DFT results

Measurements on CuAl (body-centered orthorhombic) find a density of 5.13 g/cm³. According to DFT-r2SCAN, CuAl (space group R-3m) has an a-axis length of 2.741 Å, a c lattice constant of 12.27 Å, a density ρ of 5.649 g/cm³ and a ⟨dNN⟩ of 2.586 Å.
In experiments on ZnCu (Pm-3m), the C44 is 82.3 GPa (0 K, ultrasonic pulse-echo down to 4.2 K) and the Poisson's ratio is 0.356 (298 K, adiabatic, Hill average of single-crystal elastic constants, ultrasonic). According to DFT-r2SCAN, beta-brass (ZnCu) has a C44 of 96.37 GPa and a Poisson's ratio (Hill) of 0.366.
At the PBE0 level, ordered BaZr0.5Ti0.5O3 (space group Amm2) shows a calculated Eg^dir of 5.346 eV.
According to rev-vdW-DF2, PbZnO2 (space group P4mm) (-1% uniaxial strain parallel to [100]) has a calculated Eg of 1.58 eV.
At the DFT-PBE level, a freestanding sheet of V2O5 (uniaxially strained by +3% along a shortest lattice vector) shows a transverse in-plane strain ε_trans of -2.155 %.
At the PBE+D3 level, ordered In0.5Ga0.5Te (space group P-6m2) shows a V/N of 34.2 Å^3/atom.
At the DFT-PBE level, TiSnSr2O6 (space group Pmm2) (remark: doubtful) shows a hole effective mass (harmonic mean over directions) of 1.172 m0.
At the PET-OMat-S (machine-learned potential) level, SnMn4N4 (space group P-43m) shows a lowest zone-center optical phonon frequency (negative if imaginary) of 66.76 cm^-1.
At the DFT (LDA) level, antifluorite Mg2C shows a V/N of 13.2 Å^3/atom.
At the DFT-PBEsol level, CuTlO (space group P4_322) shows an electron effective mass of 0.66 m0.
In the lab, NbS2 (P-3m1) shows a = 3.42, c = 5.938 Å (film, 293 K, synchrotron powder XRD). In the lab, NbS2 (rhombohedral, R3m) shows a density of 4.4 g/cm³ (298 K). According to PBE+D3(BJ), NbS2 (space group P-3m1) has a density ρ of 4.782 g/cm³, a ⟨dNN⟩ of 2.467 Å, an a-axis length of 3.317 Å, a c lattice constant of 5.724 Å and a ⟨d⟩ from the S site to its 3 NNs of 2.467 Å.
At the DFT-PBEsol level, Al3P2As (space group P3m1) shows a K0 of 82 GPa.